| Crystal | Symmetry | System | expt. | Theory | Remark | Result |
|---|---|---|---|---|---|---|
| trigonal Ga<sub>2</sub>Al<sub>2</sub>N<sub>3</sub>P | P3m1 | +1.6% biaxial strain in the (0001) plane | - | vdW-DF2 | - | volume 14.1 Å³/atom |
| tetragonal Li<sub>2</sub>O | P4<sub>2</sub>/mnm | - | Li2O (Fm-3m): band gap 8.0 eV (single crystal) | HSE06 hybrid DFT | - | computed band gap 5.19 eV |
| solid hydrogen peroxide (HO) | - | - | - | HSE06+D3 | - | computed smallest direct gap 7.305 eV |
| AgZnInTe2Se | P1 | - | - | r2SCAN meta-GGA | - | volume 30.1 Å³/atom |
| tetragonal RhAu<sub>2</sub>Zn<sub>3</sub> | P4/mmm | - | - | DFT (PBEsol) | - | formation energy -0.30 eV/atom |
| tetragonal LiGaS<sub>2</sub> | P-4m2 | - | - | r2SCAN meta-GGA | - | formation energy -1.19 eV/atom |
| rhombohedral TlSnCl<sub>3</sub> | R-3 | - | - | r2SCAN+rVV10 | - | volume 31.3 Å³/atom |
| cubic Sc<sub>5</sub>AgS<sub>8</sub> | F-43m | - | - | r2SCAN meta-GGA | - | formation energy -1.98 eV/atom |
| orthorhombic NbMoS<sub>4</sub> | Amm2 | - | - | HSE06+D3(BJ) | - | density of states within about 0.2 eV of the Fermi level 0.299 states/eV per atom |
| rhombohedral Ba<sub>3</sub>V<sub>2</sub>O<sub>8</sub> | R-3m | -1% biaxial strain in the (0001) plane | - | r2SCAN meta-GGA | - | energy relative to the unstrained cell 1.304 meV/atom; mean in-plane stress, positive in tension -1.334 GPa |
| tetragonal Nb<sub>6</sub>Mo<sub>4</sub>CoRu | I4/mmm | - | - | HSE06 hybrid DFT | - | volume 16.1 Å³/atom |
| orthorhombic MoPt<sub>3</sub> | Pmmn | - | - | r2SCAN meta-GGA | - | lattice constant a 4.568 Å; lattice constant b 5.481 Å; lattice constant c 4.855 Å; density 18.61 g/cm³; mean distance to the nearest neighbour 2.730 Å; shortest distance from Pt to its first shell of neighbours 2.728 Å |
| MgCo | P4/mmm | - | - | DFT (PBEsol) | without LO-TO splitting | highest zone-center phonon 314 cm-1 |
| K2Li2SrP2 | R-3m | - | - | MACE-MPA-0 (machine-learned potential) | without LO-TO splitting | highest zone-center phonon 336 cm-1 |
| orthorhombic ZrTiGe<sub>2</sub>O<sub>8</sub> | Immm | - | - | r2SCAN meta-GGA | - | lowest optical phonon at the zone centre (negative if imaginary) 72.86 cm⁻¹ |
| hexagonal VFeSb | P6<sub>3</sub>/mmc | -1.5% uniaxial strain along [1-100] | - | HSE06 hybrid DFT | doubtful | magnetic moment 1.25 μB/atom |
| InAlN2 | I-42d | -0.5% uniaxial strain along [001] | - | SevenNet-0 (machine-learned potential) | - | energy relative to the unstrained cell 0.113 meV/atom; uniaxial stress, positive in tension -0.541 GPa |
| cubic PtPdAl<sub>2</sub> | Fm-3m | - | - | RPA@r2SCAN | - | formation energy -0.96 eV/atom |
| GeSi3 | Pmma | - | - | HSE06 hybrid DFT | - | computed band gap 1.06 eV |
| tetragonal Ba<sub>2</sub>NbSnO<sub>6</sub> | P4/mmm | - | - | DFT (PBEsol) | - | bulk modulus 113 GPa |
| monoclinic YCuSnSe<sub>2</sub>S | Cc | - | - | r2SCAN meta-GGA | - | hole mass (harmonic mean over directions) 1.011 m_e; shear modulus (Hill average) 19.55 GPa; Young's modulus (Hill average) 50.12 GPa; highest zone-centre vibration of the computed cell 270.3 cm⁻¹; energy of mixing from YCuSnS3 and YCuSnSe3 in the Ama2 structure 1.797 meV/atom; Poisson's ratio (Hill average) 0.282 |
| cubic YScPd<sub>2</sub> | Fm-3m | - | - | r2SCAN meta-GGA | - | formation energy -0.89 eV/atom |
| Mg2PdNi | P4/mmm | - | - | DFT-LDA | - | volume 14.1 Å³/atom |
| orthorhombic Cd<sub>5</sub>S<sub>3</sub>SeTe | Imm2 | - | - | Stillinger-Weber (force field) | - | shear modulus (Hill average) 32.44 GPa; Young's modulus (Hill average) 81.34 GPa; Poisson's ratio (Hill average) 0.254; longitudinal speed of sound in a polycrystal 4.303 km/s; transverse speed of sound in a polycrystal 2.472 km/s; elastic Debye temperature 272.3 K |
| delafossite CuGaO<sub>2</sub> | R-3m | +1% biaxial strain in the (10-10) plane | unstrained CuGaO2 (rhombohedral delafossite, R-3m): highest zone-centre phonon 729 cm⁻¹ (Raman spectroscopy) | HSE06 hybrid DFT | without LO-TO splitting | highest zone-center phonon 710 cm-1 |
| orthorhombic CaLaAgSeTe<sub>2</sub> | Cmcm | on the lattice of SrLaAgSeTe2 | - | HSE06 hybrid DFT | - | lowest optical phonon at the zone centre (negative if imaginary) 36.31 cm⁻¹ |
| trigonal ordered ZrS<sub>1.5</sub>Se<sub>0.5</sub> | P-3m1 | - | - | rVV10 | - | lowest optical phonon at the zone centre (negative if imaginary) 61.39 cm⁻¹ |
| trigonal Cd<sub>2</sub>MgSTe<sub>2</sub> | P3m1 | - | - | HSE06 hybrid DFT | - | computed band gap 1.32 eV |
| YNi2GeSb | I4mm | - | - | rSCAN | doubtful: it includes the strain energy of another functional's geometry | formation energy -0.66 eV/atom |
| monoclinic Li<sub>2</sub>Tl<sub>2</sub>STe<sub>3</sub> | C2 | -1% biaxial strain in the (001) plane | - | evGW@r2SCAN | - | computed band gap 1.67 eV |
| tetragonal AcZn<sub>2</sub>VN<sub>4</sub> | I-42m | +2% uniaxial strain along [001] | - | HSE06 hybrid DFT | - | computed smallest direct gap 2.799 eV |
| In3Al2GaN6 | C2/m | - | - | r2SCAN meta-GGA | - | formation energy -0.35 eV/atom |